When a film of Ni3N(0001) on Bi2Te3(0001) is calculated with r2SCAN+rVV10, the shortest nearest-neighbour distance across the interface is 2.54 Å and the interface dipole is 1.10 eV.
We ran r2SCAN+rVV10 on P42/mnm NiF2(110) on C2/m In2Si2O7(010) and found that its W_sep is 0.798 J m⁻², its shortest nearest-neighbour distance across the interface is 1.98 Å and its interface dipole is 1.23 eV.
When hexagonal GaNiZr in P-62m is calculated with r2SCAN, the magnetic moment per atom is 0.00 Bohr magnetons per atom.
When a film of Cu2SnTe3(010) on Pr2O2Te(103) is calculated with r2SCAN+rVV10, the shortest nearest-neighbour distance across the interface is 1.97 Å and the interface dipole is 0.933 eV.
When orthorhombic BFeW in Pnma is calculated with r2SCAN, the largest atomic magnetic moment is 2.00 μ_B, the magnetization is 0.00 T, the magnitude of the spin polarization at the Fermi level is 0.00 % and the lowest energy among non-FM spin configurations, referenced to FM is -65 meV per magnetic atom. In the lab, BFeW (Pnma) shows an ordered moment of 0.8 μB (for Fe, 8 K, neutron powder diffraction).
We ran r2SCAN+rVV10 with HSE06 band edges on a Zn(0001) coating on ZrO2(001) (baddeleyite type) and found that its n-SBH is 0.762 eV.
We ran r2SCAN with HSE06 band edges on the W/a-HfO2 interface (remark: a learned potential made the glass; doubtful) and found that its p-SBH is 3.97 eV.
We ran r2SCAN+rVV10 on a film of Ag2BaSnSe4(001) on BaTiF6(10-10) and found that its W_sep is 0.466 J m⁻², its shortest nearest-neighbour distance across the interface is 2.74 Å and its interface dipole is 0.193 eV.
We ran r2SCAN+rVV10 on a film of Hf5Ge3(10-10) on CuS2(110) and found that its W_sep is 4.24 J m⁻², its shortest nearest-neighbour distance across the interface is 2.29 Å and its work function of the film minus that of the substrate is -1.73 eV.
When a film of Ni2Si(100) on CuAlTe2(110) is calculated with r2SCAN+rVV10, the shortest nearest-neighbour distance across the interface is 2.36 Å and the interface dipole is 0.0375 eV.
We ran r2SCAN+rVV10 on a film of Al(111) on MgI2(0001) (remark: this method failed a lab check: work of separation) and found that its W_sep is 0.253 J m⁻².
When cubic zirconium trialuminide is calculated with r2SCAN, the magnetic moment per atom is 0.00 Bohr magnetons per atom.